Simulation summary

rhombohedral nickel monoxide (NiO) (R3̄m, #166) by LDA (VWN) => net magnetic moment μ 0.0 μ_B/atom
cubic Ni₇Cu (Fm3̄m, #225) by GGA-PBEsol => net magnetic moment μ 0.5 μ_B/atom
cubic Ni₂PbO₄ (Fd3̄m, #227) by HSE12 => net magnetic moment μ 0.6 μ_B/atom
rhombohedral CoCu₃ (R3̄m, #166), in the unit cell of CoPt₃ by OFR2 => net magnetic moment μ 0.5 μ_B/atom
tetragonal CoGa₂Se₄ (I4̄2m, #121) by LDA => net magnetic moment μ 0.0 μ_B/atom
monoclinic MnSnNi₁₀ (C2/m, #12) by HSEsol => net magnetic moment μ 0.9 μ_B/atom
monoclinic Ba₂CrSbO₆ (C2/m, #12), in the unit cell of Sr₂CrSbO₆ by HISS => net magnetic moment μ 0.3 μ_B/atom
CaFeO4 (I-4), on the lattice of CaRuO4 by r²SCAN => net magnetic moment μ 0.0 μ_B/atom
trigonal SrMoF₆ (P312, #149) by mBJ => net magnetic moment μ 0.2 μ_B/atom
trigonal CrGa₂S₄ (P3̄m1, #164) by r²SCAN => net magnetic moment μ 0.6 μ_B/atom
NaIrF6 (R-3), +3% uniaxial strain along [1-100] by optB88-vdW => net magnetic moment μ 0.2 μ_B/atom
EuPtAgGe2 (I-4m2) by GGA-PBEsol (remark: not the ground state) => net magnetic moment μ 1.4 μ_B/atom
rhombohedral FeScF₆ (R3̄, #148) by r²SCAN => net magnetic moment μ 0.6 μ_B/atom
Fe8Co3Ni (C2/m) by HSE12s => net magnetic moment μ 2.8 μ_B/atom
tetragonal CaRhCoP₂ (I4̄m2, #119), [110]–[001] shear strain: +3% by r2SCAN+rVV10 => net magnetic moment μ 0.2 μ_B/atom
orthorhombic Fe₂NiSi (Imm2, #44) by HSE06 => net magnetic moment μ 1.5 μ_B/atom; vs expt.: Fe2NiSi (inverse Heusler, Hg2CuTi type, F-43m): saturation moment per atom = 1.025 μB (SQUID magnetometry)
tetragonal LaCoP (I4₁md, #109), in the unit cell of LaRhP by r²SCAN => net magnetic moment μ 0.3 μ_B/atom
MnO (R3m) by HSE06 => net magnetic moment μ 0.0 μ_B/atom
L12 Fe₃Ge, -0.8% (001) biaxial strain by LDA => net magnetic moment μ 1.5 μ_B/atom; vs expt.: unstrained Fe3Ge (cubic L1_2 (ε1), Pm-3m): saturation moment per atom = 1.65 μB (0 K)
monoclinic CuCl₃ (C2/m, #12), under uniaxial strain of -3.6% in the [001] direction by PBEsol+SOC => net magnetic moment μ 0.0 μ_B/atom
Heusler HfCo₂Sn by vdW-DF-cx => net magnetic moment μ 0.5 μ_B/atom; vs expt.: saturation moment per atom = 0.5025 μB (polycrystal, SQUID magnetometry)
rhombohedral NaTiFeBiO₆ (R3, #146) by HSE12s (remark: doubtful: the run may have ended in a false, metastable or unconverged electronic or spin state) => net magnetic moment μ 0.2 μ_B/atom
Hf2SnVO8 (Cmm2) by HSE06 => net magnetic moment μ 0.1 μ_B/atom
tetragonal Sr₂MnO₂F₂ (I4/mmm, #139) by GGA-PBEsol (remark: not the ground state; doubtful: the run may have ended in a false, metastable or unconverged electronic or spin state) => net magnetic moment μ 0.5 μ_B/atom